C18H12O4S4 (P-1): theory against experiment

Volume
- calculated, r²SCAN+rVV10: 10.64 Å³/atom
- lab: 11.15 Å³/atom (170 K, diffraction)